Computed values

| compound | symmetry | case | experimental value | theory | result |
|---|---|---|---|---|---|
| CoPtGeSi | Pm | - | - | GGA-PBE | lattice constant a 5.368 Å; lattice constant b 3.530 Å; lattice constant c 6.060 Å; density 10.26 g/cm³; mean distance to the nearest neighbour 2.383 Å; β of the conventional cell 90.64 ° |
| HfGeTiSiO8 | I-4m2 | at 20 GPa | - | GGA-PBEsol | lattice constant a 6.268 Å; lattice constant c 6.067 Å; density 6.340 g/cm³; mean distance to the nearest neighbour 1.736 Å; shortest distance from Ti to its first shell of neighbours 1.747 Å; longest distance from Ti to its first shell of neighbours 1.747 Å |
| Ni4GeSi | Pmc21 | -1.6% biaxial strain in the (100) plane | - | GGA-PBEsol | lattice constant a 3.800 Å; lattice constant b 6.994 Å; lattice constant c 4.904 Å; density 8.548 g/cm³; mean distance to the nearest neighbour 2.313 Å; shortest distance from Si to its first shell of neighbours 2.261 Å |
| TaVS5 | Pmm2 | - | - | PBE+D3(BJ) | lattice constant a 4.221 Å; lattice constant b 4.708 Å; lattice constant c 8.384 Å; density 3.909 g/cm³; mean distance to the nearest neighbour 2.237 Å; shortest distance from Ta to its first shell of neighbours 2.342 Å |
| LiMgPtSn | F-43m | - | a = 6.397 Å (diffraction) | GGA-PBEsol | lattice constant a 6.415 Å; density 8.679 g/cm³; mean distance to the nearest neighbour 2.778 Å |
| GdNiSi3 | P2/m | - | - | PBE+U | lattice constant a 3.965 Å; lattice constant b 3.985 Å; lattice constant c 10.73 Å; β of the conventional cell 100.6 ° |
| Ga3AlO6 | R3 | +3% biaxial strain in the (0001) plane | - | GGA-PBE | lattice constant a 5.151 Å; lattice constant c 13.26 Å; density 5.432 g/cm³; mean distance to the nearest neighbour 1.962 Å; shortest distance from Al to its first shell of neighbours 1.933 Å; longest distance from Al to its first shell of neighbours 2.011 Å |
| Mg2CdZnO4 | P4/mmm | at 6 GPa | - | GGA-PBEsol | lattice constant a 4.352 Å; lattice constant c 4.351 Å; density 5.852 g/cm³; mean distance to the nearest neighbour 2.176 Å; shortest distance from Mg to its first shell of neighbours 2.176 Å; longest distance from Mg to its first shell of neighbours 2.176 Å |
| Co2Pd | Immm | -3% biaxial strain in the (001) plane | - | GGA-PBEsol | lattice constant a 2.512 Å; lattice constant b 3.390 Å; lattice constant c 8.182 Å; density 10.69 g/cm³; mean distance to the nearest neighbour 2.429 Å; shortest distance from Pd to its first shell of neighbours 2.512 Å |
| In2AsSb | P4mm | started as P4mm | - | r²SCAN | lattice constant a 5.742 Å; lattice constant c 12.91 Å; density 6.655 g/cm³; mean distance to the nearest neighbour 2.810 Å; shortest distance from In to another atom 2.871 Å |
| MgZnGe2O6 | R3 | -0.8% uniaxial strain along [0001] | - | GGA-PBEsol | lattice constant a 4.984 Å; lattice constant c 13.72 Å; density 5.584 g/cm³; mean distance to the nearest neighbour 1.908 Å; shortest distance from Zn to its first shell of neighbours 1.988 Å; longest distance from Zn to its first shell of neighbours 1.988 Å |
| RbGeBr3 (rubidium germanium tribromide) | Pm-3m | at 2 GPa | - | DFT-LDA | lattice constant a 5.238 Å; density 4.596 g/cm³; mean distance to the nearest neighbour 2.836 Å; mean distance from the Ge site to its 6 nearest neighbours 2.619 Å |
| Cu2PdSn | P21/m | - | - | r²SCAN | lattice constant a 4.799 Å; lattice constant b 4.450 Å; lattice constant c 5.535 Å; density 9.899 g/cm³; mean distance to the nearest neighbour 2.621 Å; β of the conventional cell 91.27 ° |
| CdPTe3 | C2/m | -1.5% uniaxial strain along [100] | - | PBE+D3(BJ) | lattice constant a 6.876 Å; lattice constant b 12.16 Å; lattice constant c 7.422 Å; density 5.886 g/cm³; mean distance to the nearest neighbour 2.527 Å; shortest distance from Cd to its first shell of neighbours 2.993 Å |
| Mg2Cd4Se3Te3 | P3m1 | -0.8% uniaxial strain along [11-20] | - | GGA-PBEsol | lattice constant a 4.422 Å; lattice constant c 21.65 Å; density 5.094 g/cm³; mean distance to the nearest neighbour 2.656 Å; shortest distance from Te to its first shell of neighbours 2.744 Å; longest distance from Te to its first shell of neighbours 2.807 Å |
| ZrPdCo2Si4 | Pm | at 8 GPa | - | GGA-PBEsol | lattice constant a 4.245 Å; lattice constant b 4.041 Å; lattice constant c 6.040 Å; density 6.861 g/cm³; mean distance to the nearest neighbour 2.308 Å |